Calculated properties

formula  method  cell volume per atom [Å³/atom]  expt.
rock-salt barium monoselenide  SCAN  36.8  volume 35.94 Å³/atom (diffraction)